- SnZnCdSe4 (space group I-4), antimony replacing tin, on 1 of 5 sublattice sites: HSE06 calculated largest Eg near the Fermi energy 0.938 eV, calculated HOMO-LUMO energy gap ΔEHL 0.397 eV, total magnetization of the cell 1 μ_B, largest atomic spin magnetic moment 0.147 μ_B
- Ca4NAsTe (space group Cmcm), P substituting for As, 1 in 4: HSE12 calculated largest Eg near the Fermi energy 1.801 eV, calculated HOMO-LUMO energy gap ΔEHL 1.801 eV
- 2H-SiC (space group P6_3mc), tungsten replacing silicon, on 1 of 36 sublattice sites: HSE06 (remark: doubtful) calculated largest Eg near the Fermi energy 1.404 eV [lab value: undoped SiC (2H, P63mc): band gap = 3.2 eV]
- SiO2 (space group C2/m): HSE12s calculated largest Eg near the Fermi energy 7.705 eV, calculated HOMO-LUMO energy gap ΔEHL 7.705 eV [lab value: SiO2 (phase not stated): band gap = 9.0 eV (indirect)]
- fergusonite NbLuO4, antimony replacing lutetium, on 1 of 4 sublattice sites: HSE06 calculated largest Eg near the Fermi energy 3.450 eV, calculated HOMO-LUMO energy gap ΔEHL 3.450 eV
- PbHfO3 (space group Ima2): DD-RSH-CAM calculated largest Eg near the Fermi energy 3.897 eV, calculated HOMO-LUMO energy gap ΔEHL 3.897 eV [lab value: PbHfO3 (perovskite, Pbam): band gap = 3.4 eV (optical measurement)]
- Mo3WSe8 (space group Imm2), neutral tungsten-on-molybdenum antisite (site 1 of 2), 24-atom supercell: r2SCAN calculated largest Eg near the Fermi energy 1.034 eV, calculated HOMO-LUMO energy gap ΔEHL 1.034 eV
- InScY2N4 (space group Cmmm), neutral vacancy on the indium sublattice, 32-atom supercell: HSE06 (remark: doubtful: a hybrid seldom loses a moment, so this one has probably kept a false state from its start) calculated largest Eg near the Fermi energy 1.815 eV, calculated HOMO-LUMO energy gap ΔEHL 0.000 eV, total magnetization of the cell 0.000 μ_B, largest atomic spin magnetic moment 0.000 μ_B
- Tl2SeI4 (space group I4/mmm), neutral oxygen interstitial, 28-atom supercell: HSE06 calculated largest Eg near the Fermi energy 1.852 eV, calculated HOMO-LUMO energy gap ΔEHL 1.852 eV
- chalcopyrite AgInS2 (space group I-42d), Lu substituting for Ag, 12.5% Lu: HSE06 calculated largest Eg near the Fermi energy 1.218 eV, calculated HOMO-LUMO energy gap ΔEHL 0.000 eV [lab value: undoped AgInS2 (chalcopyrite, I-42d): band gap = 1.9 eV (298 K, low-temperature form)]
- Hf2SnS5Se, neutral Se-on-S antisite (site 2 of 5) in a sheet, 27-atom cell: HSE06 calculated largest Eg near the Fermi energy 1.633 eV, calculated HOMO-LUMO energy gap ΔEHL 1.633 eV
- TlNa2SbI6 (space group R3): HISS calculated largest Eg near the Fermi energy 2.647 eV, calculated HOMO-LUMO energy gap ΔEHL 2.647 eV
- AlIn3O6 (space group P-6m2), nitrogen replacing oxygen (next to 4 In), on 1 of 18 sublattice sites: HSE06 calculated largest Eg near the Fermi energy 1.608 eV, calculated HOMO-LUMO energy gap ΔEHL 1.608 eV, total magnetization of the cell 1 μ_B, largest atomic spin magnetic moment 0.514 μ_B
- RbBeCl3 (space group Cmc21), neutral F interstitial, 30-atom cell: HSE06 calculated largest Eg near the Fermi energy 4.609 eV, calculated HOMO-LUMO energy gap ΔEHL 2.215 eV, total magnetization of the cell 1 μ_B, largest atomic spin magnetic moment 0.408 μ_B
- GaAgSeTe (space group I2_12_12_1), copper replacing silver, x_Cu = 25%: HSE06 calculated largest Eg near the Fermi energy 1.253 eV, calculated HOMO-LUMO energy gap ΔEHL 1.253 eV
- AlBaBO3F2 (space group P-62c), mercury replacing aluminum, on 1 of 6 sublattice sites: PBEsol calculated largest Eg near the Fermi energy 3.930 eV, calculated HOMO-LUMO energy gap ΔEHL 0.000 eV [lab value: undoped AlBaBO3F2 (P-62c): optical gap = 7.52 eV (UV absorption edge)]
- Sn2Hf2S5Se3 (space group P3m1), arsenic replacing sulfur (site 4 of 5), on 1 of 15 sublattice sites: r2SCAN0 (remark: doubtful) calculated largest Eg near the Fermi energy 1.265 eV, total magnetization of the cell 0.000 μ_B, largest atomic spin magnetic moment 0.100 μ_B
- AgNa4Cl5 (space group C2/m): DD-PBE0 calculated largest Eg near the Fermi energy 6.144 eV, calculated HOMO-LUMO energy gap ΔEHL 6.144 eV
- CuSiO3 (space group P2_1/m): rev-vdW-DF2 (remark: not the ground state) calculated largest Eg near the Fermi energy 1.556 eV, calculated HOMO-LUMO energy gap ΔEHL 0.289 eV [lab value: CuSiO3 (dehydrated dioptase, R-3): band gap = 3.52 eV (powder, 300 K, UV-VIS reflectance)]
- H8CdC4N6S4 (space group P-1), neutral vacancy on the carbon sublattice (2-fold site), 46-atom supercell: r2SCAN+D3(BJ) calculated largest Eg near the Fermi energy 1.608 eV, calculated HOMO-LUMO energy gap ΔEHL 1.608 eV
- Ga8P3As5 (space group Cm), neutral As vacancy (site 5 of 5), 32-atom cell: HSE06 calculated largest Eg near the Fermi energy 0.327 eV, calculated HOMO-LUMO energy gap ΔEHL 0.000 eV
- Ge2Bi2Te5 (space group R3m): HSE06 calculated largest Eg near the Fermi energy 0.421 eV, calculated HOMO-LUMO energy gap ΔEHL 0.421 eV
- Hg3PI3 (space group Pm), cadmium replacing mercury (2-fold site), on 1 of 12 sublattice sites: LDA calculated largest Eg near the Fermi energy 0.921 eV, calculated HOMO-LUMO energy gap ΔEHL 0.921 eV
- AlInPAs (space group I2_12_12_1), sulfur replacing arsenic, on 1 of 10 sublattice sites: HSE06 calculated largest Eg near the Fermi energy 1.967 eV, calculated HOMO-LUMO energy gap ΔEHL 0.000 eV